Within r²SCAN, the (2 1 1) facet of Ta$_{3}$Ga$_{2}$ (P4/mbm) is found to have a work function of 4.5 eV.

TiNb$_{3}$N$_{4}$ (Pm-3m) was studied in r²SCAN, where its net spin moment equals 0.0 μB per atom.

Hg2BeTe3 (Cmc21) was studied in AMSET without the carriers' screening of phonons (r2SCAN's bands fitted to HSE06's, with spin-orbit coupling), where its electron mobility at 600 K (AMSET) equals 275 cm²/(V s), its AMSET-predicted Seebeck coefficient α at 600 K for 10¹⁹ cm⁻³ electron doping equals -122 uV/K, its electron mobility μ$_{e}$ at 600 K along the second-highest-mobility axis (AMSET) equals 270 cm²/(V s), its 1/τ$_{POP}$ (electrons, pure crystal, 600 K) equals 55.3 per ps, its ratio of POP to total scattering rate for electrons in the pristine crystal at T = 600 K equals 96 % and its AMSET peak σS² along the most favourable axis divided by σS² along the least favourable axis at equal n-type doping and 600 K equals 5.0.

InSe3 (P1) was studied in Boltzmann equation in r2SCAN+rVV10, where its Wigner coherence term as a fraction of the total lattice thermal conductivity at room temperature (r2SCAN, Boltzmann transport) equals 5.25 %, its highest-to-lowest directional ratio of lattice thermal conductivity κ$_{l}$ at room temperature obtained by solving the BTE with r2SCAN force constants equals 4.04, its κ$_{lat}$ along the lowest-conductivity axis (T = 300 K, BTE, r²SCAN) equals 0.51 W m-1 K-1 and its mean ratio of phonon line width to phonon frequency at room temperature (DFT-BTE, r2SCAN) equals 2.21 %.

Sr$_{5}$V$_{3}$O$_{13}$ (P6$_{3}$/m) was studied in r2SCAN, with HSE06's ε∞, where its max. Gamma-point phonon frequency (incl. LO/TO splitting) equals 916 cm⁻¹ and its Reststrahlen band width (Re ε < 0) within 770–1250 cm⁻¹ equals 74.8 cm⁻¹.

Within Meep, on r2SCAN+rVV10, InSb$_{2}$Se$_{4}$ (R-3m) is found to have an extinction ratio of the wire-grid polariser at a wavelength of 193 nm of 9.6 dB and a wire-grid transmittance T at λ = 193 nm of 23 %.

Within r²SCAN, Ba$_{2}$AgTeO$_{6}$ (I4/m) is found to have a heat of formation of -1.9 eV per atom.

Ca$_{2}$SnGeN$_{4}$ (Pmn2$_{1}$) was studied in r²SCAN, where its V/N equals 15 Å³ per atom.

Within r2SCAN, from the optical spectrum, Pd3Zn (I4/mmm) is found to have a Drude plasma frequency of 4.43 eV.

AcIrI (R-3m) was studied in rev-vdW-DF2, where its heat of formation equals -1.1 eV per atom.

The (0 1 0) facet of NaAuIn$_{2}$ (Cmcm) was studied in r2SCAN+rVV10, where its work function equals 3.2 eV.

Within HSE06, orthorhombic zinc monoarsenide is found to have a calculated E$_{g}$ (direct) of 1.37 eV and a calculated SOC-corrected band gap of 0.91 eV. In experiments on it, the band gap is 0.9 eV (diffuse reflectance).

Within r2SCAN+DMFT at 600 K with J = 1.2 eV and a fixed double counting, paramagnetic, with an assumed rate for phonons, Ti$_{2}$MnFe$_{3}$ (P6$_{3}$/mmc) (j: 1.2, double counting: fixed, bands: r2scan, kelvin: 600) is found to have an electrical resistivity ρ of the paramagnetic phase at 600 K from DMFT of 134 micro-ohm cm and a paramagnetic-state thermoelectric power at 600 K from dynamical mean-field theory of -1 uV/K.

ThGeO4 (I41/amd) was studied in HSE06 (remark: with a line 93% as strong at 776 cm⁻¹), where its frequency of the highest-intensity Raman-active mode at the HSE06 level equals 838 cm⁻¹.

CaRhIn (Pnma) was studied in r²SCAN, where its density ρ equals 6.55 g cm⁻³, its formation energy ΔE$_{cp}$ relative to the most competing phases equals -13 meV atom⁻¹, its cohesive energy (E$_{coh}$) equals 3.92 eV per atom and its density of states at the Fermi level equals 0.51 per eV per atom.

Within r²SCAN, Na$_{2}$HfSi$_{2}$O$_{7}$ (P-1) is found to have a density ρ of 4.39 g cm⁻³, a formation energy ΔE$_{cp}$ relative to the most competing phases of -11 meV atom⁻¹ and a cohesive energy (E$_{coh}$) of 6.17 eV per atom.

beta-AgVO3 (Cm) was studied in evGW0, where its calculated energy gap equals 3.1 eV.

ordered Mg$_{0.4}$Cd$_{0.6}$Se (I-4m2) was studied in HSE06, where its V/N equals 28 Å³ per atom.

Within r²SCAN, TaVP (Pnma) is found to have a net spin moment of 0.0 μB per atom.

The (10-10) facet of Hf$_{5}$Ge$_{3}$ (P6$_{3}$/mcm) was studied in r²SCAN, where its surface energy per unit area equals 1.9 J m-2.

Within r2SCAN+rVV10, GeSb$_{3}$S$_{6}$ (R3) is found to have a shear elastic modulus of 9 GPa and a Young's modulus E of 24 GPa.

Within r²SCAN, Sn$_{4}$As$_{3}$ (R-3m) is found to have an rms Fermi velocity of 8.94 10⁵ m/s, an ω$_{p}$ (E ∥ a) of 5.40 eV, an unscreened plasma frequency along b of 5.40 eV and a ħω_p,c of 3.77 eV.

Within PBEsol, with HSE06's band energies, hexagonal InGaO$_{3}$ (P6$_{3}$/mmc) is found to have a percentage of n-type resistivity due to acoustic-phonon scattering, rounded to the nearest 5% of 0.00 %, a momentum relaxation time τ$_{m}$ of electrons of 50 fs, an electron mobility μ$_{e}$ along the most favorable axis, from full electron–phonon matrix elements of 380 cm²/(V s), a magnitude of the thermoelectric power α for electron doping of 10¹⁸ cm⁻³ within that model of 260 uV/K, a HSE06 electron DOS effective mass of 0.24 m_e and an electron mobility perpendicular to the c axis in a tetragonal, trigonal or hexagonal crystal of 380 cm²/(V s).

perovskite potassium zinc trifluoride (Pm-3m) (temperature: 300) was studied in Boltzmann equation in the hybrid HSE06, where its HSE06-BTE ⟨κ$_{l}$⟩ at room temperature equals 2.96 W m-1 K-1, its smallest principal value of the HSE06 BTE lattice thermal conductivity tensor at room temperature equals 2.96 W m-1 K-1, its max/min LTC anisotropy at room temperature (DFT-HSE06 + BTE) equals 1.00, its mean frequency-normalised phonon linewidth at room temperature from HSE06 Boltzmann transport equals 7.36 % and its coherence (tunnelling) conductivity normalised to total κ$_{L}$ at room temperature (HSE06 + BTE) equals 14.70 %. As measured, it has a thermal conductivity of 5.5 W/(m K) (295 K).